Calculated properties

formula	symmetry	case	functional	remark	result	measured
BiSbSe3	R3m, #160	at p = 8 GPa	LAK	-	D(E) averaged from about 0.2 eV below to about 0.2 eV above E_F 0.097 states/eV per atom	-
CdMn2SnO6	R3, #146	-	GGA-PBE	-	V/N 11.8 Å³ per atom	-
ordered W0.5Mo0.5S2	R3m, #160	+0.75% [1-100] uniaxial strain	PBE+D3(BJ)	-	strain-induced change in total energy 0.635 meV atom⁻¹; stress along the uniaxial loading direction (positive for tension) 1.670 GPa	-
RuIr2NbO8	Cmmm	-	r²SCAN	doubtful: it includes the strain energy of another functional's geometry	ΔE_f -1.53 eV/atom	-
BaSrScTaO6	P4/nmm	-	r2SCAN0	doubtful: it includes the strain energy of another functional's geometry	ΔE relative to the F-43m configuration -5.467 meV atom⁻¹	-
Ba2HfNbO6	P4/mmm, #123	-	GGA-PBE	-	ΔE_f -3.11 eV/atom	-
Al4PN3	P-43m	on the lattice of Ga4PN3	DFT-LDA	-	calculated band gap 0.00 eV	-
BaFCl	P4/nmm, #129	-	DFT-LDA	-	shear modulus (VRH average) 22.31 GPa; modulus of elasticity (Hill average) 59.06 GPa; elastic stiffness constant C11 87.89 GPa; elastic stiffness constant C12 32.98 GPa; elastic stiffness constant C13 45.89 GPa	C11 = 71.9 GPa (sound velocities), C12 = 28.2 GPa (sound velocities), C13 = 31.9 GPa (sound velocities)
B1 cesium fluoride	-	(001)-plane biaxial strain: +4.5%	rev-vdW-DF2	-	strain-induced change in total energy 16.90 meV atom⁻¹; mean in-plane stress (negative in compression) 1.914 GPa	-
α-silicon nitride	-	(10-10)-plane biaxial strain: +2.4%	GGA-PBE	-	calculated lowest direct band-gap energy E_dir 4.582 eV	unstrained Si3N4 (P31c): optical gap = 5.6 eV (powder, diffuse reflectance edge)
PtAu7	Fm-3m	-	EAM (force field)	-	bulk modulus 167 GPa	-
FeCoB	Ima2	-	GGA-PBEsol	-	D(E) averaged from about 0.2 eV below to about 0.2 eV above E_F 0.753 states/eV per atom; DOS spin polarization near E_F -26.73 %; highest spin magnetic moment among all atomic sites 1.943 μ_B	-